First-principles data

crystal, space group, case, lab value, theory, remark, result
Mg5ZnS6, No. 65, -, -, HSE06@PBE, -, calculated VBM–CBM gap 2.28 eV
TiNbCAs, No. 160, -, -, r²SCAN, -, density of states N(E) averaged over approximately EF ± 0.2 eV 0.331 states/eV per atom; mean carrier speed at the Fermi energy 3.218 10⁵ m/s
TiIrCo2, P4/mmm, -, -, rSCAN, -, density of states N(E) averaged over approximately EF ± 0.2 eV 0.962 states/eV per atom; mean carrier speed at the Fermi energy 3.218 10⁵ m/s
β-Si3N4, No. 176, -, -, GFN1-xTB (tight binding), -, hole eff. mass (directional harmonic avg.) 1.674 m0
HfTiW2Si4, Pm, -, -, PET-OMat-S (machine-learned potential), -, cell volume per atom 15.0 Å^3/atom
ScBN2, P3m1, -, -, PBEsol, -, static dielectric constant κ 35.9
ordered InP0.5As0.5, No. 156, -, -, PET-MAD-S 1.6 (machine-learned potential), -, modulus of rigidity (Hill average) 27.71 GPa; E_VRH 72.11 GPa; elastic stiffness constant C11 99.73 GPa; elastic stiffness constant C12 45.60 GPa; elastic stiffness constant C13 33.59 GPa; elastic stiffness constant C33 119.8 GPa
MnCo3, No. 221, -, "Co0.75Mn0.25 (alloy, Fm-3m): saturation moment per atom = 0.5 μB (magnetisation)", rev-vdW-DF2, doubtful, net magnetic moment μ 0.34 μB/atom
LiMnF3, No. 221, -, -, PBEsol, -, net magnetic moment μ 0.00 μB/atom
ordered Cd0.5Zn0.5Te, No. 115, under biaxial strain of +2.4% in the (110) plane, -, PBE, -, effective mass of electrons 0.07 m0
Fe3Co, No. 166, "+1% strain along [11-20], no Poisson relaxation", unstrained Fe3Co (phase not stated): saturation moment per atom = 2.5 μB (approximate peak value of Fe-Co alloys near this composition), PBE, doubtful, net magnetic moment μ 1.43 μB/atom
Cd2ZnTe3, Imm2, -, -, PBEsol, -, modulus of rigidity (Hill average) 16.62 GPa; E_VRH 44.31 GPa; Hill-averaged Poisson ratio 0.333; isotropic aggregate VP 3.378 km s⁻¹; polycrystalline shear wave velocity 1.689 km s⁻¹